Formula  Symmetry  Case  Theory  Result  expt.
SrHg2Cd  Fm-3m  wavelength: 633, thickness: 10  GGA-PBEsol  chroma √(a*² + b*²) 23; solar absorptivity of a planar surface 23 %; luminous transmittance in daylight (10 nm film) 47 %; hyperbolic window width ΔE 0.00 eV; reflectance difference between polarizations at 633 nm 0 points  -
ZnGeO3  R3m  -  r²SCAN  computed min. direct gap 1.69 eV  -
1T-HfS2  P-3m1  -  HSE  computed energy band gap 1.94 eV  band gap = 2.0 eV (indirect)
Sr2GaGe  Amm2  -  r²SCAN  ρ 4.42 g cm⁻³; decomposition energy (negative if stable) 16 meV per atom; total density of states (TDOS) at E_F 0.34 per eV per atom  -
Ba3Ni4P4H2  P4/mmm  -  r²SCAN  middle plasma frequency divided by the lowest 16.3  -
HfTi3CN3  Pm-3m  -  r2SCAN, from the optical spectrum  free-carrier plasma frequency ω_p 6.46 eV  -
BaSn(PO4)2  C2/m  -  r2SCAN+rVV10  cell volume per atom 13.9 Å³/atom  volume = 14.13 Å³/atom (293 K, diffraction)
RbAuSe  Cmcm  -  HSE  computed energy band gap 2.66 eV  -
CaLa2Si2Te2  R-3m  -  r²SCAN  ρ 5.31 g cm⁻³; decomposition energy (negative if stable) 12 meV per atom; atomisation energy per atom 4.81 eV per atom; total density of states (TDOS) at E_F 0.28 per eV per atom  -
Si6ICl2  C2/m  -  r2SCAN+rVV10 with independent particles and HSE06's gap  high-frequency dielectric constant ε_∞ in the independent-particle approximation 6.94; spread in the absorption edge across light polarizations 0.42 eV; maximum theoretical power conversion efficiency (PCE) of a solar absorber layer 500 nm thick 8.8 %; absorption coefficient at 589 nm 0.00 per μm  -
InGeBr3  R3c  -  HSE  computed energy band gap 1.67 eV  -
NaTl2TaTe4  I-42m  -  r2SCAN+rVV10  frequency of the lowest-lying optical mode 28 cm^-1; maximum zone-center phonon frequency with LO-TO splitting 224 cm^-1  -